Compound; Space group; System; Functional; Remark; IP [eV]; measured
(110) zinc-blende Si0.5Ge0.5 surface; -; 11.9 Å layer with hydrogen surface passivation; DFT-PBE; -; 4.49; -
(010) MgCu2TiO4 surface; C2/m; 7.6 Å thick film; DFT-PBE; -; 4.64; -
(110) alpha-tin(II) sulfide surface; -; 3.8 Å thick film; DFT-PBE; -; 5.25; SnS (Pnma): ionisation energy 4.71 eV (single crystal, 300 K, XPS)
orthorhombic GeS; Pnma; sheet, 2 layers; HSE06@PBE; -; 5.43; GeS (orthorhombic (GeS-type, Pnma)): ionisation energy 5.7 eV (photoemission)
β-Ga2Se3; Cc; (010) surface, 5.8 Å film; DFT-PBEsol; -; 5.53; -
GaAlNP; Cm; (010) surface, 5.2 Å film; WC; -; 5.22; -
(110) lithium nitride hydride surface; I41/a; 3.4 Å thick film; DFT-PBEsol; -; 2.74; -
(010) Li4SiGeO6 surface; Cm; 9.5 Å thick film; HSE06@PBE; -; 7.34; -
InN; -; (10-10) film, about 12 Å thick, with B for the outermost In; DFT (LDA); -; 5.77; -
Y2ScAlO6; P-6m2; (11-20) surface, 3.5 Å film; DFT (LDA); -; 6.25; -
(10-11) scandium(III) oxide surface; R-3c; 4.4 Å thick film; WC; -; 4.83; -
(110) ordered Sr0.5Ca0.5Te surface; P4/mmm; 12.9 Å thick film; DFT-PBEsol; -; 4.58; -
GeSb2Se2Te2; -; sheet; hybrid DFT (HSE06); doubtful; 6.25; -
SnSSe; Cm; two-dimensional (2D) nanosheet, 1 layer thick; hybrid DFT (HSE06); doubtful; 6.63; -
Mg6SeTe5; P-3m1; (10-10) surface, 7.1 Å film; PBE0@PBE; -; 5.05; -
(010) digold trioxide surface; Fdd2; 12.8 Å thick film; DFT-PBEsol; -; 6.56; -
(111) cuprite-type argentous oxide surface; -; 10.9 Å thick film; WC; -; 5.07; -
(010) CaCdS2O8 surface; Amm2; 6.9 Å thick film; revPBE+D3; -; 7.21; -
ordered AlSe0.5S0.5; R3m; two-dimensional (2D) nanosheet, 3-layer; HSE03; doubtful; 6.00; -
(100) hafnium dioxide surface; Pca21; 10.5 Å thick film; PW91; -; 6.88; -
(11-20) ordered Hg0.5Cd0.5Se surface; P3m1; 4.4 Å thick film; RPBE; -; 5.62; -
In5As4Sb; R3m; (11-20) surface, 4.4 Å film; DFT (LDA); -; 5.14; -
(11-20) ordered Ga0.8Al0.2Sb surface; R3m; 8.7 Å thick film; DFT-PBE; -; 4.46; -
(110) c-boron monoarsenide surface; -; 15.3 Å thick film; DFT (LDA); -; 5.22; -